DFT-HSE06 run on Hf2N2Se (space group P63/mmc) finished: unit cell dimension a = 3.599 angstrom, c-axis lattice parameter = 13.11 angstrom, D_calc = 10.48 g cm⁻³, ⟨dNN⟩ = 2.272 angstrom, shortest Hf nearest-neighbor distance = 2.120 angstrom
DFT-r2SCAN run on LaZn4Ga2 (space group Cmmm), at 5 GPa finished: unit cell dimension a = 4.161 angstrom, lattice parameter b = 13.86 angstrom, c-axis lattice parameter = 4.132 angstrom, D_calc = 7.525 g cm⁻³, ⟨dNN⟩ = 2.591 angstrom, distance from lanthanum to the closest atom in its first coordination shell = 3.182 angstrom
DFT-r2SCAN run on Cs2HfF4Br2 (space group C2/m, no. 12) finished: unit cell dimension a = 14.37 angstrom, lattice parameter b = 6.434 angstrom, c-axis lattice parameter = 5.509 angstrom, D_calc = 4.438 g cm⁻³, ⟨dNN⟩ = 2.359 angstrom, β (conventional cell) = 91.97 degrees
r2SCAN+D3(BJ) run on Ag8CuSn3 (space group P3m1), at 2 GPa (remark: doubtful: the k-mesh, or the interpolation on it, may be too coarse) finished: unit cell dimension a = 3.014 angstrom, c-axis lattice parameter = 28.09 angstrom
DFT-r2SCAN run on V3Re4Si (space group Pmmm, no. 47) finished: unit cell dimension a = 3.026 angstrom, lattice parameter b = 4.235 angstrom, c-axis lattice parameter = 8.503 angstrom, D_calc = 14.11 g cm⁻³, ⟨dNN⟩ = 2.597 angstrom
DFT-PBEsol run on MgZn5S3Te3 (space group P3m1, no. 156), +0.75% uniaxial deformation along [11-20] finished: unit cell dimension a = 4.085 angstrom, c-axis lattice parameter = 19.91 angstrom, D_calc = 4.766 g cm⁻³, ⟨dNN⟩ = 2.454 angstrom, distance from zinc to the closest atom in its first coordination shell = 2.312 angstrom, distance from zinc to the furthest atom in its first coordination sphere = 2.635 angstrom
DFT-r2SCAN run on LiAs3O8 (space group C2/m, no. 12) finished: unit cell dimension a = 7.904 angstrom, lattice parameter b = 5.284 angstrom, c-axis lattice parameter = 6.651 angstrom, D_calc = 4.310 g cm⁻³, ⟨dNN⟩ = 1.720 angstrom, β (conventional cell) = 93.71 degrees
DFT-r2SCAN run on Sc8Ru6CoRh (space group Cmmm, no. 65), +1.5% uniaxial deformation along [010] finished: unit cell dimension a = 6.348 angstrom, lattice parameter b = 12.95 angstrom, c-axis lattice parameter = 6.364 angstrom, D_calc = 7.163 g cm⁻³, ⟨dNN⟩ = 2.759 angstrom, distance from ruthenium to the closest atom in its first coordination shell = 2.751 angstrom
DFT-r2SCAN run on CrRh (space group Pmma, no. 51) finished: unit cell dimension a = 4.150 angstrom, lattice parameter b = 2.641 angstrom, c-axis lattice parameter = 4.585 angstrom, D_calc = 10.24 g cm⁻³, ⟨dNN⟩ = 2.548 angstrom, shortest Rh nearest-neighbor distance = 2.556 angstrom
DFT-r2SCAN run on CuAlF4 (space group P-43m, no. 215), under 4 GPa finished: unit cell dimension a = 4.254 angstrom, D_calc = 3.591 g cm⁻³, ⟨dNN⟩ = 1.729 angstrom
DFT-r2SCAN run on AgCuS (copper silver sulfide) (space group Cmcm, no. 63) finished: unit cell dimension a = 3.935 angstrom, lattice parameter b = 6.766 angstrom, c-axis lattice parameter = 8.259 angstrom, D_calc = 6.146 g cm⁻³, ⟨dNN⟩ = 2.317 angstrom, distance from sulfur to the closest atom in its first coordination shell = 2.256 angstrom; vs expt.: a = 4.06, b = 6.66, c = 7.99 Å (diffraction, on the paper's own axes), density = 6.194 g/cm³ (stromeyerite, X-ray density)
r2SCAN+rVV10 run on Hf4PtSe6Te4 (space group P3m1) finished: unit cell dimension a = 3.837 angstrom, c-axis lattice parameter = 31.56 angstrom, D_calc = 7.814 g cm⁻³, ⟨dNN⟩ = 2.695 angstrom